First-principles data

LDA predicts that a Mg(112̄0) slab [#166] (film thickness 9.6 Å) has a near-Fermi-level density of states (DOS, window half-width ≈ 0.2 eV) of 0.491 states/eV per atom.

PBE+U gives a vanadium substitutional on Ti in dolomite-type BaB₂TiO₆ [#148] (1 in every 4 substituted) a cell spin magnetic moment of 1 μ_B and a largest local magnetic moment (spin contribution) of 0.973 μ_B.

rev-vdW-DF2 gives ordered W₀.₇₅Mo₀.₂₅S₂ [#25] a computed width of the largest electronic gap close to E_F of 0.883 eV and a computed gap between the highest occupied and lowest unoccupied levels of 0.883 eV. Measurements on W0.75Mo0.25S2 (alloy, P63/mmc) find a band gap of 2.27 eV (1 layer, 300 K, scanning tunnelling spectroscopy).

r2SCAN predicts that ZrC [#139] has a near-Fermi-level density of states (DOS, window half-width ≈ 0.4 eV) of 0.140 states/eV per atom.

PBE+D3(BJ) gives K₄HgP₂ [#166] a computed width of the largest electronic gap close to E_F of 1.004 eV and a computed gap between the highest occupied and lowest unoccupied levels of 1.004 eV.

rigid-ion Morse (force field) gives ordered Mg₀.₈Zn₀.₂O [#71] a lowest optical-branch frequency at the BZ center (negative for an imaginary mode) of 158.7 1/cm.

PBEsol+D3 gives a delafossite CuInO₂(112̄0) slab [#166] (film thickness 10.1 Å) (remark: doubtful: it includes the strain energy of another functional's geometry) a surface energy of 1.2 J/m^2.

PET-OMat-S+D3(BJ) (machine-learned potential) gives BiSbSTe₂ [#160] a Voigt–Reuss–Hill shear modulus of 20.70 GPa, a Young's modulus (Voigt–Reuss–Hill average) of 52.60 GPa, a C11 of 75.71 GPa, a C12 of 23.46 GPa, a C13 of 26.84 GPa and a C33 of 46.42 GPa.